- YScInN3 (yttrium scandium indium nitride) (Imm2): GW (G0W0@PBE) calculated band gap 2.0 eV
- MnCd2Zn5O8 (P3m1): PBEsol formation energy -1.3 eV per atom
- rock-salt AgCl (Fm-3m), -1.5% uniaxial strain along [001]: GW (G0W0@PBE) calculated band gap 2.1 eV [measured: unstrained AgCl (Fm-3m): band gap 3.25 eV (indirect)]
- ordered In0.5Ga0.5Sb (P3m1), -1% (0001) biaxial strain: PET-OMat-S (machine-learned potential) volume 33 Å³ per atom
- Mn3Co2Ni (P4/mmm): PBE volume 12 Å³ per atom
- Hg4SSe3 (P3m1), +2.4% biaxial strain in the (0001) plane: PBEsol volume 29 Å³ per atom
- C14 YOs2 (P63/mmc), -3% biaxial strain in the (0001) plane: r2SCAN calculated band gap 0.0 eV [measured: unstrained YOs2 (C14, P63/mmc): band gap 0 eV (a metal, no gap)]
- Al5PAs2Sb2 (Cm): PBE mean distance from the Al site to its 4 nearest neighbours 2.551 Å
- CsRbSnCl6 (cesium rubidium tin chloride) (F-43m): PBEsol calculated smallest direct gap 2.535 eV
- wurtz-stannite Li2CdSnS4, +1.5% (010) biaxial strain: r2SCAN lattice constant a 8.126 Å, lattice constant b 6.874 Å, lattice constant c 6.629 Å, density 3.347 g/cm³, mean distance to the nearest neighbour 2.432 Å, shortest distance from Li to its first shell of neighbours 2.431 Å [measured: Li2CdSnS4 (Pmn21): a = 7.955, b = 6.968, c = 6.489 Å (296 K, diffraction, on the paper's own axes)]
- SrIn2As2 (strontium indium arsenide) (P6_3/mmc), -1.2% [11-20] uniaxial strain: r2SCAN lowest optical phonon at the zone centre (negative if imaginary) 33.15 cm⁻¹
- ordered HfGe0.5Si0.5O4 (I-4), at 12 GPa: GLLB-SC calculated smallest direct gap 7.931 eV
- Zr2Rh2BiSb (zirconium rhodium bismuth antimonide) (R3m), +1.5% uniaxial deformation along [0001], cell otherwise fixed: PBE energy relative to the unstrained cell 2.801 meV/atom, uniaxial stress, positive in tension 2.905 GPa
- InCd3 (Pm-3m): PBE bulk modulus 40 GPa
- ordered In0.4Ga0.6Sb (R3m): PBE formation energy -0.1 eV per atom
- MnVO4 (manganese vanadium oxide) (Pmn2_1), under +6.75% shear between [100] and [001]: r2SCAN net magnetic moment 0.7 μB per atom
- NiAs-type chromium monotelluride (P6_3/mmc): HSE06 largest spin moment on one atom 3.866 μB [measured: ordered moment 2.45 μB (NiAs type, for Cr)]
- MoSeTe (P-6m2): PBE+D3(BJ) hole mass (harmonic mean over directions) 0.772 m_e
- HfS2 (hafnium disulphide), 2D form: LAK electron affinity 4.9 eV
- graphite (carbon) (P6_3/mmc), +3% (0001) biaxial strain: LDA (remark: without LO-TO splitting) highest zone-center phonon frequency 1413 cm⁻¹ [measured: unstrained C (hexagonal graphite, P63/mmc): highest zone-centre phonon 1588 cm⁻¹ (infrared spectroscopy)]
- NbMo3C2N2 (P3m1): MACE-MPA-0 (machine-learned potential) (remark: without LO-TO splitting) highest zone-center phonon frequency 644 cm⁻¹
- CuPt-ordered In0.5Ga0.5As: MACE-MPA-0 (machine-learned potential) formation energy -0.3 eV per atom
- ordered Ge1.5Si1.5N4 (Cc), +2% (100) biaxial strain: r2SCAN+D3(BJ)-ATM calculated band gap 3.4 eV
- Cr3Ge (chromium germanide) (Pm-3n), -3% [110] uniaxial strain: PBEsol volume 11 Å³ per atom